B1 calcium selenide, uniaxial strain ε = +1% along [001]
functional: HSE06 hybrid DFT
computed Eg: 2.96 eV
experiment: unstrained CaSe (NaCl type, Fm-3m): band gap = 3.85 eV (single crystal, 2 K, indirect, X conduction band to Gamma valence band)

GaSrGeH (space group No. 156), (0001) biaxial strain, ε = +2%
functional: PBE0@PBE
computed Eg: 1.20 eV

WSi (space group No. 221), at the lattice parameters of RuSi
functional: DFT (PBEsol)
average DOS within approximately ±0.2 eV of the Fermi level: 0.964 states/eV per atom
⟨vF⟩: 5.141 10⁵ m/s
orientationally averaged unscreened plasma frequency: 9.081 eV
orientationally averaged ρλ figure of merit: 3.891 10⁻¹⁶ Ω m²

titanium nitride (TiN), uniaxial strain ε = +0.8% along [111]
functional: PET-OMAD-S (machine-learned potential)
E_strain: 0.659 meV/atom
applied uniaxial stress (σ > 0 for tension): 2.832 GPa

δ-SnAu, (112̄0) biaxial strain, ε = -0.8%
functional: DFT (PBEsol)
volume: 22.4 Å³ per atom
experiment: unstrained SnAu (P63/mmc): volume = 22.35 Å³/atom (diffraction)

cubic potassium bismuthide (space group No. 225)
functional: DFT (PBEsol)
remark: doubtful: the gap is so narrow that the bands may be inverted
direction-averaged hole mass mh (harmonic mean): 0.147 m_0

Mo₂Ta (space group No. 164), at the lattice parameters of WMo₂
functional: DFT (PBEsol)
nearest-neighbor distance averaged over all atoms: 2.707 Å
mean Ta-site bond distance (CN = 8): 2.723 Å

fluorite-type SrCl2 (space group Fm-3m)
functional: GW (G₀W₀@PBE)
computed lowest direct bandgap: 8.039 eV
experiment: band gap = 7.5 eV (Cl K and L2)